RuCs3Cl7 (P4/mbm, #127) by r²SCAN+rVV10 => largest spin magnetic moment in an atom-centered sphere 1.35 μ_B, altermagnetic stabilisation energy, min E_other − min E_AM -4.6 meV per magnetic atom
Y2Pt8B (Amm2) by r²SCAN => real part of the dielectric function at 633 nm -8.7, ε_2 at 633 nm 26
Mg3MnTe4 (Pmn21) by r²SCAN+rVV10 => hydrostatic pressure coefficient of the energy gap -31.6 meV/GPa, calculated ∂E_g/∂(ln V) 1.26 eV, calculated logarithmic volume derivative of the minimum direct bandgap 1.21 eV, logarithmic volume derivative of the magnetic moment 0.03, bulk modulus of elasticity 39.7 GPa
BiZrHf (Pnma, #62) by r²SCAN => DOS at the Fermi level (SOC included) 0.57 per eV per atom
InBr2F (Immm, #71) by r²SCAN+rVV10 => energy above the hull (EAH) 8 meV atom⁻¹, E_coh per atom 3.23 eV per atom, D_calc 4.81 g/cm3
SnMnNa2I6 (R3, #146) by r²SCAN+U+rVV10 => Mn-site μ_spin magnitude (incl. SOC) 4.62 μ_B
GaZn2Au7 (C2/c, #15) by r²SCAN => zz component of the Zn electric-field-gradient tensor in its principal axis system 1.95 ×10²¹ V/m², zinc electric field gradient (EFG) asymmetry parameter 0.70, abs(C_Q) for Zn 5.75 MHz, highest NQR transition frequency for Zn 1.60 MHz, zz component of the Ga electric-field-gradient tensor in its principal axis system 3.62 ×10²¹ V/m², gallium electric field gradient (EFG) asymmetry parameter 0.77
ZnFe5Ta4 (P4/mmm, #123) by r²SCAN => avg. Bader charge (Ta) 0.86 e, avg. Bader charge (Fe) -0.66 e, avg. Bader charge (Zn) -0.12 e
Au5Pd3La4 (Pm, #6) by r²SCAN => calculated band gap with SOC 0.00 eV
Hf3S4 (Cmmm, #65) by r²SCAN => G 54.2 GPa, modulus of elasticity 140 GPa, Poisson's ratio ν 0.29, D_calc 8.33 g/cm3, bulk modulus of elasticity 113 GPa, elastic anisotropy (universal index) 2.4
Sr2GeI6 (R-3m) by r²SCAN+rVV10 shifted to the HSE06 gap => n(0) 2.16, electronic part of the relative permittivity (ε_el) 4.68, refractive index at 589 nm 2.30, double refraction at long wavelengths 0.100, optical anisotropy Δn (589 nm) 0.139, direct absorption onset at α = 1 μm⁻¹ 3.07 eV
BaSF (C2/m, #12) by HSE => calculated E_g 3.65 eV [lab value: band gap = 2.7 eV (optical reflectance)]